r2SCAN meta-GGA predicts that ordered InBr0.25Cl0.75 (Cm) has a reciprocal of the direction-averaged inverse hole effective mass of 0.421 m0 and a mixing enthalpy with respect to Cmcm InBr and Cmcm InCl of 4.241 meV atom⁻¹.
DFT (PBE) predicts that Ge2ScBiSeTe4 (Cm) has a reciprocal of the direction-averaged inverse hole effective mass of 0.234 m0 and a Γ-point frequency of the computational cell's topmost phonon branch of 207.8 1/cm.
rev-vdW-DF2 gives ordered W0.25Mo0.75S2 (Pmm2) a reciprocal of the direction-averaged inverse hole effective mass of 0.756 m0.
DFT-LDA predicts that a two-dimensional (2D) nanosheet of PtSnZr2S8 (C2/m) (1L nanosheet) (remark: doubtful) has a reciprocal of the direction-averaged inverse hole effective mass of 0.564 m0.
r²SCAN+D3(BJ) predicts that In5GaTe3Se3 (Cm) has a reciprocal of the direction-averaged inverse hole effective mass of 0.213 m0.
DFT (PBE) predicts that a sheet of Bi2S3 (remark: doubtful) has a reciprocal of the direction-averaged inverse hole effective mass of 1.432 m0.
vdW-DF-C09 predicts that GeBi2Se2Te2 (R3m) has a reciprocal of the direction-averaged inverse hole effective mass of 1.044 m0.
PBE+D3(BJ) gives ordered In0.5Ga0.5S (R3m) a reciprocal of the direction-averaged inverse hole effective mass of 0.296 m0.
r2SCAN meta-GGA predicts that Pt3PdSc4Sb4 (P-43m) has a reciprocal of the direction-averaged inverse hole effective mass of 0.232 m0, a G_Hill of 57.81 GPa, a VRH-averaged elastic modulus E of 149.4 GPa, a Γ-point frequency of the computational cell's topmost phonon branch of 254.1 1/cm, a mixing enthalpy with respect to F-43m ScPdSb and F-43m ScPtSb of 1.759 meV atom⁻¹ and a νH of 0.292.
LAK gives ScAlO3 (R3c) a reciprocal of the direction-averaged inverse hole effective mass of 1.134 m0.
WC predicts that Bi3GaO6 (R3) has a reciprocal of the direction-averaged inverse hole effective mass of 1.449 m0.
DFT (PBEsol) gives ordered Hf0.25Zr0.75O2 (I-42m) (remark: doubtful) a reciprocal of the direction-averaged inverse hole effective mass of 1.613 m0.
DFT (PBEsol) gives Cd5S2Se2Te (Imm2) (remark: doubtful: the gap is so narrow that the bands may be inverted) a reciprocal of the direction-averaged inverse hole effective mass of 0.445 m0.
DFT (PBEsol) gives AlGa2ScN4 (P2/m) (remark: doubtful) a reciprocal of the direction-averaged inverse hole effective mass of 0.586 m0.
DFT-LDA predicts that a two-dimensional (2D) nanosheet of MoWS3Se (Cm) (1L nanosheet) has a reciprocal of the direction-averaged inverse hole effective mass of 0.520 m0.
non-SCC DFTB+LJ (tight binding) gives 3R-molybdenum disulfide a reciprocal of the direction-averaged inverse hole effective mass of 0.650 m0. Experiment gives MoS2 (2H, P63/mmc) a hole mass of 0.8 m_e (in the basal plane, 20 K, ARPES).